DFT results

| formula | space group | system | functional | result | observed |
|---|---|---|---|---|---|
| Au2AgSn | #187 | - | GGA-PBEsol | single-crystal elastic constant C44 28.17 GPa; free-carrier plasma energy averaged over all directions 7.046 eV; basal-plane Drude plasma energy ħω_p 7.312 eV; Drude plasma energy ħω_p along the c axis 6.482 eV; (ρλ)_avg over directions 9.498 10⁻¹⁶ Ω m²; in-plane ρλ product 9.414 10⁻¹⁶ Ω m² | - |
| Ta2WN3 | #174 | - | rVV10 | D(E) averaged from about 0.2 eV below to about 0.2 eV above EF 0.406 states/eV per atom | - |
| Hg4Te3S | #215 | - | DFT-LDA | volume 30.9 Å³/atom | - |
| α-beryllium monoxide | - | - | LDA (VWN) | hole effective mass (harmonic mean over directions) 1.040 m_0 | - |
| w-boron nitride | - | -0.8% biaxial strain in the (11-20) plane | PBE+D2 | hole effective mass (harmonic mean over directions) 0.698 m_0 | - |
| cubic Laves phase Au2Na | - | on the lattice of Au2Pb | TPSS | D(E) averaged from about 0.2 eV below to about 0.2 eV above EF 0.246 states/eV per atom | - |
| beta-cristobalite SiO2 | I-42d | -3% biaxial strain in the (110) plane | optB88-vdW | volume 13.6 Å³/atom | unstrained SiO2 (P3121): volume = 12.58 Å³/atom (diffraction) |
| Hf2TiC3 | #164 | - | r²SCAN | e-ph resistivity at 300 K (I ∥ ab) 14.62 μΩ·cm; c-axis resistivity due to electron-phonon scattering at 300 K 13.49 μΩ·cm; electron-phonon coupling parameter 0.211; electron mean free path (EMFP) at 300 K 20.82 nm | - |
| zinc-blende indium monophosphide | #216 | -0.75% biaxial strain in the (111) plane | PET-OMAD-S (machine-learned potential) | E_strain 1.210 meV per atom; mean in-plane stress σ∥ (positive = tensile) -1.021 GPa | - |
| tungsten mononitride | #194 | - | GGA-PBEsol | single-crystal elastic constant C13 312.4 GPa; single-crystal elastic constant C33 527.7 GPa; single-crystal elastic constant C44 87.19 GPa; Poisson's ratio (Voigt–Reuss–Hill average) 0.364; longitudinal acoustic velocity (polycrystalline average) 5.810 km/s; shear sound speed (polycrystalline) 2.685 km/s | - |
| wurtzite indium mononitride | #186 | +3% biaxial strain in the (0001) plane, other dimensions held | GGA-PBE | E_strain 23.67 meV per atom; mean in-plane stress σ∥ (positive = tensile) 7.763 GPa | - |
| NbGe3 | #139 | - | GGA-PBEsol | in-plane ρλ product 7.999 10⁻¹⁶ Ω m²; ρ0 × λ (∥ c) 6.191 10⁻¹⁶ Ω m² | - |